DFT results

* GeSi7 in Pm, on the lattice of SnSi7: r²SCAN mean distance to the closest neighbouring atom 2.404 Å, average distance from the Ge site to its 4 nearest neighbors 2.442 Å
* K2Fe2Zn4O7 in P42/mnm: PBE+U volume per atom 14 Å^3/atom
* Ta2NbSbO10 in Pm, -1% uniaxial strain along [100]: PBE energy difference ΔE with respect to the unstrained lattice 2.083 meV per atom, uniaxial tensile stress (negative in compression) -4.817 GPa
* FeTeSe in No. 31, +1.5% uniaxial strain along [010], other dimensions held: PBEsol (remark: doubtful: the gap is so narrow that the bands may be crossed or inverted) calculated energy gap 0.1 eV
* Al2NP in No. 160: LDA volume per atom 15 Å^3/atom
* cubic SrNbO3: r²SCAN (remark: doubtful) near-Fermi-level density of states (DOS, window half-width ≈ 0.2 eV) 0.248 states/eV per atom
* Li2SrTa2Se7 (lithium strontium tantalum selenide) in No. 139: MACE-MPA-0 (machine-learned potential) lowest q = 0 optical phonon frequency ν_opt (minus sign if imaginary) -71.52 1/cm
* FeCo2NiB2 (iron cobalt nickel boride) in No. 8, +3.6% shear strain between [010] and [100]: PBEsol near-Fermi-level density of states (DOS, window half-width ≈ 0.2 eV) 1.039 states/eV per atom, spin polarization near the Fermi level -45.15 %, maximum spin magnetic moment on a single atom 1.803 μB, energy difference ΔE with respect to the unstrained lattice 3.799 meV per atom, shear stress τ 4.018 GPa
* Ba2PbSn3O9 (barium lead tin oxide) in No. 123, +1% uniaxial strain along [100]: r²SCAN calculated energy gap 1.7 eV
* GeSi2N4 in No. 6, -1.2% biaxial strain in the (100) plane: GFN1-xTB (tight binding) directionally averaged hole effective mass (harmonic mean) 2.053 m0, energy difference ΔE with respect to the unstrained lattice 3.184 meV per atom, average in-plane stress (tensile positive) -3.641 GPa
* ordered Mg0.2Cd0.8Te in No. 44, +3.6% biaxial strain in the (010) plane: PBE average in-plane stress (tensile positive) 2.062 GPa
* LiSbOSe in No. 160: PBEsol ρ 5.490 g cm⁻³, mean distance to the closest neighbouring atom 2.470 Å, unit-cell edge length a 3.654 Å, lattice constant c 17.56 Å, average distance from the Se site to its 6 nearest neighbors 2.739 Å
* intermetallic Ni3Sn4 in No. 12, +1.5% biaxial strain in the (001) plane: PBE unit-cell edge length a 12.49 Å, lattice parameter b 4.163 Å, lattice constant c 5.209 Å, ρ 8.273 g cm⁻³, mean distance to the closest neighbouring atom 2.619 Å, minimum first-shell coordination distance d_min of Sn 2.578 Å [measured: Ni3Sn4 (C2/m): a = 12.214, b = 4.06, c = 5.219 Å (diffraction, on the paper's own axes); unstrained Ni3Sn4 (C2/m): density 8.65 g/cm³ (298 K)]
* intermetallic Cd2In in No. 139: PBE+D3(BJ) near-Fermi-level density of states (DOS, window half-width ≈ 0.2 eV) 0.356 states/eV per atom, avg. Fermi velocity vF 12.24 10⁵ m/s
* ordered Sr0.5Ca0.5HfO3 in No. 123: PBE calculated min. direct gap 3.780 eV
* cubic perovskite BaNbO3: r²SCAN (remark: doubtful) near-Fermi-level density of states (DOS, window half-width ≈ 0.2 eV) 0.244 states/eV per atom